DFT results

- monoclinic KO₃Cl: r2SCAN average volume per atom 17 Å^3/atom [experiment: volume 17.05 Å³/atom (diffraction)]